| Crystal | Space group | System | Theory | Result | measured |
|---|---|---|---|---|---|
| GeO2 | P6322 | - | DFT (LDA) | mean electron effective mass 0.55 electron masses | - |
| tetragonal MoW3O12 | P4/mmm | ε_[100] = -1%, uniaxial | PET-MAD-S 1.6 (machine-learned potential) | volume 13.5 Å³ per atom | - |
| AgCu4 | C2/m | +2% biaxial strain in the (100) plane | MACE-MPA-0 (machine-learned potential) | energy relative to the unstrained cell 2.110 meV/atom; mean in-plane stress, positive in tension 1.021 GPa | - |
| rhombohedral MgSnN2 (magnesium tin nitride) | R3m | - | HSEsol | calculated band gap 0.67 eV | MgSnN2 (alloy, Fm-3m): band gap = 2.3 eV |
| wurtzite indium monoarsenide | - | - | SevenNet-l3i5 (machine-learned potential) | shear modulus (Hill average) 21.44 GPa; Young's modulus (Hill average) 56.28 GPa; elastic constant C11 80.41 GPa; elastic constant C12 36.40 GPa; elastic constant C13 33.65 GPa; elastic constant C33 81.31 GPa | InAs (F-43m): Young's modulus = 74 GPa; InAs (zincblende, F-43m): shear modulus = 31.4 GPa (isotropic polycrystal average) |
| trigonal Mg3SeTe2 | P3m1 | biaxial ε∥ = -1%, (0001) plane | DFT (LDA) | energy relative to the unstrained cell 1.308 meV/atom; mean in-plane stress, positive in tension -0.718 GPa | - |
| 6H-carborundum | P63mc | under uniaxial strain of +1% in the [11-20] direction, other dimensions fixed | PET-MAD-S 1.6 (machine-learned potential) | energy relative to the unstrained cell 1.457 meV/atom; uniaxial stress, positive in tension 4.458 GPa | - |
| NiSi | Pmmn | - | RPBE | volume 12.0 Å³ per atom | NiSi (Pnma): volume = 12.15 Å³/atom (diffraction) |